With r2SCAN, we obtain for the point defect Au_Cd in rock-salt CdS (Fm-3m, no. 225) (1/16 substitution) (remark: doubtful: the moment doesn't fit the electron count, so bands are partly filled on this k-mesh) a calculated widest gap near the Fermi level of 0.375 eV and a calculated gap between filled and empty levels of 0.000 eV. When undoped CdS (P63mc) is measured, the band gap is 2.58 eV (at 1.3 K).

With PBE, we obtain for Pb substituting for Bi (site 1 of 3) in PtBi2 (P31m) (16.7% Pb) a density of states within about 0.4 eV of the Fermi level of 0.431 states/eV per atom.

With PBE, we obtain for the point defect Se_P in Na3As-type Li3P (1/6 substitution) a lattice constant a of 4.238 Å, a lattice constant c of 7.607 Å, a mean distance from the doped site to its 11 nearest neighbours of 2.719 Å and a change in volume per atom of 1.342 %.

Calculations on Cu2Sb-type Fe2As(100) (9.2 Å thick) with PBE yield a surface energy of 1.30 J/m2.

With PBEsol, we obtain for HgGeSe2 (Pmn2_1, no. 31) a hole mass (harmonic mean over directions) of 0.269 m_e.

With SevenNet-0 (machine-learned potential), we obtain for the (010) surface of CoNiGeSi (Pmn21) (15.8 Å film) a surface energy of 1.61 J/m2.

Calculations on Ge substituting for Sb in a sheet of Bi2Sb2SeTe5 (1 in 4) with PBEsol+D3(BJ) yield a work function of 5.17 eV.

With PBEsol, we obtain for a (110) film of VPtSi (about 8 Å thick (on the ordered crystal's own axes)) a density of states within about 0.2 eV of the Fermi level of 0.814 states/eV per atom, a spin polarisation near the Fermi level of 31.44 % and a largest spin moment on one atom of 1.543 μB.